First-principles data

Calculations on rutile germanium(IV) oxide (space group P4_2/mnm) with SevenNet-0 (machine-learned potential) yield a volume of 10 Å³ per atom. As measured, GeO2 (P42/mnm) has a volume of 9.26 Å³/atom (diffraction).
Calculations on LuScPBi (space group P2/m) (superlattice with 1/1 periodicity) with PBE yield a density of states within about 0.4 eV of the Fermi level of 0.397 states/eV per atom.
Calculations on CsKSn2I6 (space group P4/mmm) (superlattice with 1/1 periodicity) with LAK yield a mean electron mass of 0.12 electron masses.
Calculations on a 2D sheet of gallium monosulfide (parallel bilayer, S-on-S stacking) with PBE+D3(BJ) yield an electron affinity of 3.9 eV.
Calculations on a 2D sheet of molybdenum(IV) telluride (bilayer, 180° twist, Te on top of Mo) with rev-vdW-DF2 (remark: doubtful) yield a binding energy of the two layers of 0.377 J/m².
Calculations on a sheet of WO2 (two layers, turned 180°, O over a hollow) with r2SCAN yield an electron affinity of 5.1 eV.
Calculations on Ni6FePt (space group Fm-3m) (superlattice with 1/1 periodicity) with PBE yield an energy of formation of -0.1 eV per atom.
Calculations on CuGaSeS (space group I212121) (3 + 3 superlattice) with PBEsol (remark: doubtful: the gap is so narrow that the bands may be inverted) yield a hole mass (harmonic mean over directions) of 0.142 m_e.
With EAM (force field), we obtain for CoNiAg2Cu4 (space group P4/mmm) (superlattice with 1/1 periodicity) (remark: not the ground state) a volume of 13 Å³ per atom.
With PBE, we obtain for TaMoAs2 (space group P2_1/m) an energy of formation of -0.3 eV per atom.
With r2SCAN+rVV10, we obtain for a sheet of CdF2 an electron affinity of 4.8 eV.
With PBE, we obtain for LiAgPdO2 (space group Imm2) a volume of 13 Å³ per atom.